Simulation summary

At the DFT-r2SCAN level, MgGeO2 (R-3m) shows a computed smallest direct gap of 1.880 eV.
According to LDA (VWN), boron monophosphide (BP) (P-6m2) has a computed band gap of 0.6 eV. In experiments on BP (F-43m), the band gap is 2.0 eV (298 K).
According to CHGNet 0.3.0 (machine-learned potential), perovskite potassium metatantalate (-2.4% isotropic strain within the (001) plane) has a volume of 13 Å³ per atom. Measurements on unstrained KTaO3 (Pm-3m) find a volume of 12.69 Å³/atom (298 K, diffraction).
According to DFT-PBEsol, Cu3Ir (Pm-3m) has a volume of 12 Å³ per atom.
At the PET-OMat-S (machine-learned potential) level, NbW2 (P-3m1) shows a formation energy of 0.0 eV per atom.
According to DFT-PBEsol, TaMo2 (P-3m1) has a lowest optical phonon at the zone centre (negative if imaginary) of 166.6 cm⁻¹, a resistivity from phonons at 300 K (in the basal plane) of 4.553 μΩ cm, a resistivity from phonons at 300 K (along c) of 4.255 μΩ cm, an electron-phonon coupling constant λ of 0.247 and an electrons' mean free path at 300 K of 18.03 nm.
According to PBEsol on HSE06 bands+SOC, alpha-Zr2N2S has an electron mobility at 300 K (mean over directions) of 208.3 cm²/(V s), an electron mobility at 300 K (in the basal plane) of 248.4 cm²/(V s), an electron mobility at 300 K (along c) of 128.2 cm²/(V s), an electron mobility at 300 K (in the strained plane, on average) of 248.4 cm²/(V s), an electron mobility at 300 K (normal to the strained plane) of 128.2 cm²/(V s) and a hole mobility at 300 K (mean over directions) of 208.7 cm²/(V s).
At the DFT-PBEsol level, barium trisulfide (BaS3) (P-421m) shows a density of 4.105 g/cm³, a mean distance to the nearest neighbour of 2.352 Å, a lattice constant a of 6.788 Å, a lattice constant c of 4.100 Å and a mean distance from the S site to its first shell of neighbours of 2.077 Å. Measurements on it find a density of 3.94 g/cm³ (single crystal, X-ray density, X-ray diffraction) and a = 6.871, c = 4.168 Å (single crystal, X-ray diffraction).